Simulation summary

crystal	space group	system	functional	result	experiment
tetragonal ditungsten boride (W2B)	#140	+1.5% biaxial strain in the (110) plane	OFR2	volume per atom 12.4 Å³/atom	unstrained W2B (I4/mcm): volume = 12.26 Å³/atom (diffraction)
Pt5Al	P4/mmm	-	LDA	frequency of the lowest Γ-point optical mode (negative values denote imaginary frequencies) 53.39 cm^-1	-